First-principles data

| compound | space group | system | expt. | theory | remark | formation energy [eV per atom] |
|---|---|---|---|---|---|---|
| ScInN2 | C2/m, no. 12 | - | - | GGA-PBEsol | - | -0.93 |
| Hg5Se2Te3 | R3m, no. 160 | - | - | PBEsol+D3(BJ) | doubtful: it includes the strain energy of another functional's geometry | -0.04 |
| D023 ZrAl3 | - | - | formation enthalpy -206.4 kJ/mol (D023 tetragonal (tI16), 298 K, solution calorimetry in liquid Al) | GGA-PBEsol | - | -0.51 |
| Si5C4Ge | Imm2, no. 44 | - | - | GGA-PBEsol | - | -0.01 |
| TiTaW2 | P-3m1, no. 164 | - | - | r²SCAN | - | -0.02 |
| GaAlNP | R3m, no. 160 | - | - | GGA-PBE | doubtful: it includes the strain energy of another functional's geometry | -0.18 |
| Zr3CN | R3c | - | - | optB88-vdW | - | -1.27 |
| Pb2GeSi3C3Sn3 | Cm | - | - | MS2 | doubtful: it includes the strain energy of another functional's geometry | 0.61 |
| Hf3Se5S | P31m, no. 157 | - | - | MACE-MPA-0+D3(BJ) (machine-learned potential) | - | -1.44 |
| GeGaSbTe4 | R3m | sheet, 1 layer | - | MACE-MPA-0 (machine-learned potential) | doubtful: it includes the strain energy of another functional's geometry | -0.16 |
| Ga2Al4P3Sb3 | Pm, no. 6 | - | - | GGA-PBEsol | - | -0.24 |
| YI3 | R-3, no. 148 | - | formation enthalpy -618.2 kJ/mol, or -1.602 eV/atom (298 K) | r²SCAN | doubtful: it includes the strain energy of another functional's geometry | -1.84 |